{"compound": "Ca₂LaTaO₆", "space_group": "R3̄, No. 148", "system": "at 5 GPa", "method": "DFT-r2SCAN", "volume per atom [Å³ per atom]": 14.0}
{"compound": "SrCaIr₄Ge₄", "space_group": "Cmmm, No. 65", "method": "MACE-MPA-0 (machine-learned potential)", "volume per atom [Å³ per atom]": 19.0}
{"compound": "InGa₂Al₂P₅", "space_group": "I4̄m2, No. 119", "method": "DFT-r2SCAN", "volume per atom [Å³ per atom]": 21.4}
{"compound": "CoGa₂", "space_group": "P4/mmm, No. 123", "system": "+2% biaxial strain in the (110) plane", "method": "MACE-MPA-0 (machine-learned potential)", "volume per atom [Å³ per atom]": 15.1}
{"compound": "Be₂Hg₂ZnS₅", "space_group": "I4̄m2, No. 119", "method": "DFT-PBEsol", "volume per atom [Å³ per atom]": 19.1}
{"compound": "Ta₈SiC₃", "space_group": "P3̄m1, No. 164", "method": "SevenNet-l3i5 (machine-learned potential)", "volume per atom [Å³ per atom]": 15.0}
{"compound": "SrAg₂SiSTe₃", "space_group": "Cm, No. 8", "method": "BEEF-vdW", "volume per atom [Å³ per atom]": 30.8}
{"compound": "Pd₅PtCu₂", "space_group": "I4/mmm, No. 139", "method": "PET-OMat-S (machine-learned potential)", "volume per atom [Å³ per atom]": 14.5}
{"compound": "Ti3Ga", "space_group": "Pmmn", "method": "DFT-PBEsol", "volume per atom [Å³ per atom]": 15.8, "measured": "Ti3Ga (P63/mmc): volume = 16.54 Å³/atom (diffraction)"}
{"compound": "SrAgI₂Br", "space_group": "C2, No. 5", "method": "DFT-HSE06", "volume per atom [Å³ per atom]": 37.1}
{"compound": "Pb₄SSeTe₂", "space_group": "P3m1, No. 156", "method": "DFT-PBEsol", "volume per atom [Å³ per atom]": 37.5}
{"compound": "PbTa₂O₆", "space_group": "P4/mmm, No. 123", "system": "+0.75% uniaxial strain along [001]", "method": "DFT-PBEsol", "volume per atom [Å³ per atom]": 13.8}
{"compound": "SnGeSi", "space_group": "C2/m", "system": "-0.8% biaxial strain in the (100) plane", "method": "DFT-HSE06", "volume per atom [Å³ per atom]": 25.1}
{"compound": "Pb₂Sn₂SeTe₃", "space_group": "R3m, No. 160", "system": "+0.5% biaxial strain in the (0001) plane", "method": "r²SCAN+SOC", "volume per atom [Å³ per atom]": 32.7}
{"compound": "CuAgCdGeS₃Se", "space_group": "P1, No. 1", "method": "PET-OMat-S (machine-learned potential)", "volume per atom [Å³ per atom]": 22.7}
{"compound": "BAl₄PSb₄", "space_group": "R3m, No. 160", "method": "DFT-r2SCAN", "volume per atom [Å³ per atom]": 25.3}
{"compound": "SrPtP", "space_group": "P6₃/mmc, No. 194", "method": "PBEsol+SOC", "volume per atom [Å³ per atom]": 21.5}
{"compound": "ordered In₀.₄Al₀.₆P", "space_group": "I4̄m2, No. 119", "system": "at 1 GPa", "method": "PET-MAD-S 1.6 (machine-learned potential)", "volume per atom [Å³ per atom]": 22.2}
{"compound": "Pb₃GeSn₂", "space_group": "P3m1, No. 156", "method": "DFT-HSE06", "volume per atom [Å³ per atom]": 36.2}
{"compound": "WRuNi₂", "space_group": "Cmmm, No. 65", "method": "GAM", "volume per atom [Å³ per atom]": 12.7}
{"compound": "Mo3AlGa2Sb3", "space_group": "Fmm2", "system": "-2.4% biaxial strain in the (100) plane", "method": "HISS", "volume per atom [Å³ per atom]": 16.0}
{"compound": "ordered Ti₀.₅Zr₀.₅B", "space_group": "Amm2, No. 38", "method": "r²SCAN+rVV10", "volume per atom [Å³ per atom]": 12.1}
{"compound": "Nb₂CuGe", "space_group": "P4/mmm, No. 123", "method": "HSEsol", "volume per atom [Å³ per atom]": 15.2}
{"compound": "Cs₂LiAgThO₄", "space_group": "Cm, No. 8", "method": "DFT-PBEsol", "volume per atom [Å³ per atom]": 18.6}